PBEsol predicts that AuCu3-type YIn3 [Pm-3m] (+1% biaxial strain in the (001) plane) has a lowest optical-branch frequency at the BZ center (negative for an imaginary mode) of 89.22 cm-1, a ρph(300 K) in the ab plane of 13.66 μΩ cm, a phonon-limited electrical resistivity ρc at room temperature of 12.39 μΩ cm, an EPC constant λ of 0.450 and a 300 K electron mean free path of 9.540 nm. As measured, unstrained YIn3 (Pm-3m) has a resistivity of 8 μΩ cm (single crystal, 295 K, four-wire resistance). PET-OMAD-S (machine-learned potential) predicts that intermetallic NbIr2Al [P4/mmm, tetragonal] has a volume per atom of 14.5 Å3/atom. PBEsol predicts that TaWCo6 [P-6m2] has an a of 5.071 Å, a cell length c of 4.069 Å, a crystallographic density Dx of 13.16 g/cm^3 and a mean NN distance of 2.455 Å. PBE+D3(BJ) gives AlB2N3 [I-4m2] (+0.8% biaxial strain in the (001) plane) (remark: doubtful) a harmonic mean of the directional hole effective masses of 0.810 m_e. PET-OMAD-S (machine-learned potential) gives Ga2PSb [P3m1, trigonal] a G_VRH of 31.08 GPa, an E_VRH of 79.66 GPa, a c11 of 103.6 GPa, a c12 of 44.13 GPa, a c13 of 29.40 GPa and a c33 of 134.7 GPa. PBEsol gives MoSi2-type OsAl2 (ε_biax = +1% in the (110) plane) a G_VRH of 143.3 GPa, an E_VRH of 342.4 GPa, an E_strained − E_unstrained of 3.715 meV/atom, a mean in-plane normal stress in the tension-positive convention of 4.268 GPa and a Voigt-Reuss-Hill Poisson ratio ν_VRH of 0.195. PBE gives intermetallic MoRu2 [I4/mmm, tetragonal] a calculated band gap of 0.00 eV. PBE0@PBE gives wurtzite ZnO [P63mc] (+0.8% biaxial strain in the (0001) plane) a calculated band gap of 3.29 eV. Experimentally, unstrained ZnO (wurtzite, P63mc) has a band gap of 3.2 eV.